At the DFT-HSE06 level, LaSbO₄ (space group Cmmm) shows an electron effective mass of 0.37 mₑ.

At the AM05 level, Y₂Ni₂Te (space group P-6m2) (remark: doubtful: it includes the strain energy of another functional's geometry) shows a formation energy from the elements of -0.75 eV per atom.

At the DFT-r2SCAN level, Zr₂InN (space group P6₃/mmc) (+0.75% biaxial strain in the (0001) plane) shows a near-Fermi-level density of states (DOS, window half-width ≈ 0.2 eV) of 0.412 states/eV per atom, an E_strained − E_unstrained of 1.475 meV/atom and a ⟨σ∥⟩ (tension positive) of 1.792 GPa.

At the PET-OMat-S (machine-learned potential) level, Mg₄ZnSe₅ (space group R3m) shows a bulk modulus B0 of 46 GPa.

At the rVV10 level, PtTe2 (space group P-3m1) shows a near-Fermi-level density of states (DOS, window half-width ≈ 0.4 eV) of 0.423 states/eV per atom and a highest Γ-point phonon frequency of the simulation cell of 155.4 1/cm.

At the WC level, YCuOSe (space group P4/nmm) (at 5 GPa) shows a cell volume per atom of 15.3 Å³/atom.

At the PET-MAD-S 1.6 (machine-learned potential) level, CuAuAg4 (space group C2/m) shows a cell volume per atom of 16.5 Å³/atom.

At the PET-OMat-S (machine-learned potential) level, V₂Co (space group I4/mcm) shows a softest optical mode frequency at q = 0 (negative if unstable) of 159.3 1/cm.

At the HSE06+D3(BJ) level, 3R-MoS₂ (space group R3m) (+3% uniaxial strain along [11-20]) shows a computed lowest direct band-gap energy E_dir of 2.035 eV.

According to DFT-PBEsol, La₂Lu₃ZrGa₄ (space group C222) has a cell volume per atom of 24.5 Å³/atom.

According to HSE12s, Nb₄VRu (space group P4/mmm) has a near-Fermi-level density of states (DOS, window half-width ≈ 0.2 eV) of 0.744 states/eV per atom.

According to vdW-DF-cx, NbRh (space group P4/mmm) (+3.6% shear strain between [100] and [001]) has a near-Fermi-level density of states (DOS, window half-width ≈ 0.2 eV) of 0.824 states/eV per atom, a mean Fermi speed of 6.060 10⁵ m/s, an E_strained − E_unstrained of 7.470 meV/atom and a shearing stress of 4.188 GPa.

At the SevenNet-l3i5 (machine-learned potential) level, Ti3Zn2NiInAl2 (space group Amm2) shows a formation energy from the elements of -0.37 eV per atom.

At the DFT-PBEsol level, MgZrAuAg (space group F-43m) (remark: without LO-TO splitting) shows a maximum zone-center phonon frequency (no LO-TO splitting) of 241 1/cm.

At the DFT-r2SCAN level, HfAg₂In (space group P2/m) (remark: doubtful) shows a formation energy from the elements of -0.02 eV per atom.

Measurements on BaSi2 (Pnma) find a smallest direct gap of 1.39 eV (film, 500 nm, 295 K, direct absorption edge from photocurrent spectrum). At the HISS level, cubic BaSi₂ (-1% biaxial strain in the (111) plane) shows a computed lowest direct band-gap energy E_dir of 0.493 eV, an E_strained − E_unstrained of 2.372 meV/atom and a ⟨σ∥⟩ (tension positive) of -1.545 GPa.

According to DFT-PBEsol, MgHg₂Zn₂S₅ (space group Imm2) has a computed lowest direct band-gap energy E_dir of 0.701 eV.

At the DFT-HSE06 level, Al₂B₃N₅ (space group I-4m2) (at 4 GPa) shows a computed bandgap energy of 3.74 eV.

According to DFT-r2SCAN, MgLaCuZn (space group F-43m) (on the lattice of MgScCuZn) has a dimensionless electron–phonon coupling λel-ph of 0.346 and an electron mean free path (EMFP) at room temperature of 9.082 nm.

According to DFT-HSE06, MoSiGe (space group P3₂12) (remark: without LO-TO splitting) has a maximum zone-center phonon frequency (no LO-TO splitting) of 369 1/cm.

At the TPSS level, TiNbSi₄C₆ (space group Pmm2) shows a near-Fermi-level density of states (DOS, window half-width ≈ 0.4 eV) of 0.208 states/eV per atom.

According to r²SCAN-L, Mg₂LaZn₂ (space group Fmmm) has a near-Fermi-level density of states (DOS, window half-width ≈ 0.4 eV) of 0.777 states/eV per atom.

At the DFT-r2SCAN level, TaNb₂Hg₆In₃ (space group Cmmm) (on the lattice of TaNb2Au6In3) shows an average nearest-neighbor distance ⟨dNN⟩ of 2.898 Å and an average distance from the Hg site to its 12 nearest neighbors of 2.972 Å.

According to PET-OMAD-S (machine-learned potential), Pt3Al (space group Pm-3m) (-1.2% biaxial strain in the (001) plane) has an E_strained − E_unstrained of 4.002 meV/atom and a ⟨σ∥⟩ (tension positive) of -3.797 GPa.